compound, symmetry, system, theory, result, experiment
Y2CuGe, No. 38, -, r2SCAN, formation energy -0.68 eV per atom, -
ScTiPt2, No. 51, -, r2SCAN, density of states within about 0.2 eV of the Fermi level 0.700 states/eV per atom, -
GaB2Sb3, No. 156, -, PBEsol, bulk modulus 78 GPa, -
BaGaAlSe4, No. 125, -1.5% biaxial strain in the (001) plane, PBEsol, "energy relative to the unstrained cell 2.854 meV/atom; mean in-plane stress, positive in tension -0.964 GPa", -
NaGaSiO4, No. 82, -, PBEsol, lowest optical phonon at the zone centre (negative if imaginary) 124.2 cm⁻¹, -
CaVO3, No. 167, -, PBEsol+DMFT, largest lasting moment of a d shell in the paramagnet 0.401 μB; largest instantaneous moment of a d shell 1.571 μB; mass enhancement of the quasiparticles 1.645, -
TiMoS3Te, No. 156, at 4 GPa, r2SCAN+D3(BJ), magnetic moment 0.13 μB per atom, -
B3 ZnO, -, -2.4% uniaxial strain along [001], Tersoff (force field), volume 11.7 Å³ per atom, "unstrained ZnO (P63mc): volume 11.90 Å³/atom (293 K, diffraction)"
HP3-SiS2, -, -, HSE06, computed band gap 4.22 eV, -
YHf2N3, No. 164, -, SevenNet-0 (machine-learned potential), volume 12.5 Å³ per atom, -
MgZrGa2, P4/mmm, -, MACE-MPA-0 (machine-learned potential), bulk modulus 85 GPa, -
Ti3Ta2NbMo3Al3, Cmm2, -, PET-OMAD-S (machine-learned potential), transverse speed of sound in a polycrystal 2.938 km/s; elastic Debye temperature 387.3 K, -
Ba4SiGe3O12, No. 1, -, PBEsol, formation energy -2.52 eV per atom, -
PtNiCuAl3, No. 38, -, MACE-MPA-0 (machine-learned potential), bulk modulus 145 GPa, -
ScNaSSe, No. 160, -, SevenNet-l3i5 (machine-learned potential), formation energy -1.58 eV per atom, -
GaAlB2N4, No. 38, -, r2SCAN, density 4.389 g/cm³; mean distance to the nearest neighbour 1.696 Å; lattice constant a 2.813 Å; lattice constant b 5.621 Å; lattice constant c 8.345 Å; mean distance from the N site to its 4 nearest neighbours 1.757 Å, -
CsRbK2ZnAs2, R3m, -, PBEsol, computed smallest direct gap 0.787 eV, -
Cs2ZnF5, P4/mmm, -1% biaxial strain in the (001) plane, LDA, volume 18.6 Å³ per atom, -
WRu3, P63/mmc, -, HSE06, volume 13.8 Å³ per atom, -
BaPtTe, No. 109, -, r2SCAN, volume 29.2 Å³ per atom, -
CsBaCl3, No. 127, -, PET-OMat-S+D3(BJ) (machine-learned potential), elastic constant C44 5.69 GPa; highest zone-centre vibration of the computed cell 219.9 cm⁻¹; Poisson's ratio (Hill average) 0.327, -
Y2ScRh3Ni3In3, Imm2, +1% biaxial strain in the (010) plane, r2SCAN+rVV10, volume 17.0 Å³ per atom, -
MoS3, Imma, -2% biaxial strain in the (001) plane, r2SCAN, longest distance from Mo to its first shell of neighbours 2.389 Å; strain normal to the (001) plane 2.828 %, -
Li7O2Cl3, No. 139, -, r2SCAN, lowest optical phonon at the zone centre (negative if imaginary) 104.8 cm⁻¹; mean electronic relative permittivity 2.909; long-wavelength refractive index (mean over directions) 1.706; birefringence (extraordinary less ordinary index) -0.004, -